{"formula": "C14H18ClNO2", "sg": "P-1, No. 2", "xc": "r²SCAN+rVV10", "nearest neighbours (C–H) [Å]": 1.08, "nearest neighbours (C–O) [Å]": 1.21, "nearest neighbours (C–C) [Å]": 1.39, "nearest neighbours (C–N) [Å]": 1.45, "nearest neighbours (C–Cl) [Å]": 1.74}
{"formula": "Ti8VGe2", "sg": "C2/m", "xc": "r²SCAN", "remark": "metallic, and in good metals electrons carry most of the heat", "bulk over shear modulus": 2.38, "longitudinal sound speed [km/s]": 5.80, "transverse sound speed [km/s]": 3.01, "mean sound speed [km/s]": 3.37, "Debye temperature [K]": 393, "minimum lattice thermal conductivity [W/(m K)]": 1.0}
{"formula": "RbC3O3N7", "sg": "Pca2_1, No. 29", "xc": "r²SCAN", "elastic constant (C11) [GPa]": 29.4, "elastic constant (C12) [GPa]": 10.3, "elastic constant (C13) [GPa]": 12.0, "elastic constant (C22) [GPa]": 22.8, "elastic constant (C23) [GPa]": 12.6, "elastic constant (C33) [GPa]": 22.7}
{"formula": "Mn2S3", "sg": "R-3, No. 148", "xc": "r²SCAN", "computed band gap [eV]": 0.00}
{"formula": "TiNiIrZn", "sg": "I-4m2, No. 119", "xc": "r²SCAN", "volume [Å³/atom]": 13.3}
{"formula": "C13H17Cl2N5O2Pt", "sg": "P-1, No. 2", "xc": "r²SCAN+rVV10", "volume [Å³/atom]": 10.3, "observed": "volume = 11.02 Å³/atom (301 K, diffraction)"}
{"formula": "Na2Te2O5", "sg": "C2/c", "xc": "r²SCAN", "elastic constant (C46) [GPa]": 0.2}
{"formula": "Ca2AuTe", "sg": "Cmcm, No. 63", "xc": "r²SCAN+rVV10", "interband ε2 (3 eV)": 9.7, "interband ε2 (5 eV)": 5.8}